[HSE06@PBE] tetragonal GeS2 (I-42d), (110) facet, 9.8 Å thick film: calculated energy gap = 3.10 eV [expt.: bulk GeS2 (phase not stated): band gap = 3.4 eV]
[SevenNet-0 (machine-learned potential)] ordered CoAs0.5Sb0.5 (Cm): enthalpy of formation = -0.24 eV/atom
[r2SCAN] BaS2 (C2/c), As-on-S substitution (As_S), As doping level: 25% (remark: doubtful: the moment doesn't fit the electron count, so bands are partly filled on this k-mesh): calculated largest gap near E_F = 0.354 eV, calculated energy separation between the highest filled and lowest empty states = 0.000 eV [expt.: BaS2 (C2/c): optical gap = 2.7 eV (give or take 0.1, taken as an indirect gap, at room temperature, from a Tauc plot of transmittance, on a polycrystalline film)]
[PBE] pyrite-type PdSe2, (001) facet, 6.2 Å thick film: surface energy σ = 0.18 J/m2